Computed values

Rb$_{2}$Au$_{3}$In (Pmma) by PBE → calculated band gap 0.0 eV
RbKNa4As2 (R-3m) by r²SCAN → calculated band gap 1.2 eV
CuMnS2 (Pna21), no spin by PBE → calculated band gap 0.0 eV
YbZrO$_{3}$ (R$\bar{3}$) by r²SCAN → calculated band gap 0.6 eV
C$_{2}$H$_{6}$SBr$_{2}$ (P2$_{1}$/m) by r2SCAN+D4 → calculated band gap 2.0 eV
RbPt$_{2}$Br$_{5}$ (C2/c) by HSE06 → calculated band gap 2.1 eV
SrGe(PO$_{4}$)$_{2}$ (C2/m) by r²SCAN → calculated band gap 5.3 eV
BaBeF$_{4}$ (Pnma) by r²SCAN → calculated band gap 8.7 eV
α-P3N5 (C2/c) by PBE → calculated band gap 3.6 eV [lab value: P3N5 (amorphous): optical gap 5.1 eV (film, approximate value)]
Cu4NbS4Cl (I-4) by HSE06 → calculated band gap 2.2 eV
PbBiO$_{2}$Cl (P4/mmm) by HSE06 → calculated band gap 2.0 eV [lab value: PbBiO2Cl (alloy, I4/mmm): band gap 2.4 eV (absorption edge in diffuse reflectance at ambient pressure)]
Na$_{2}$Cu$_{8}$Se$_{5}$ (C2) by HSE06 → calculated band gap 0.9 eV
KAgLa$_{2}$Se$_{4}$ (Imma) by r²SCAN → calculated band gap 2.0 eV
LuBr$_{3}$ (P6$_{3}$/mmc) by r2SCAN+D4 → calculated band gap 3.8 eV
ordered Hf$_{0.5}$Ti$_{0.5}$N (I4$_{1}$/amd) by r²SCAN → calculated band gap 0.0 eV
RbRa2Nb3O10 (Cmc21) by HSE06 → calculated band gap 4.1 eV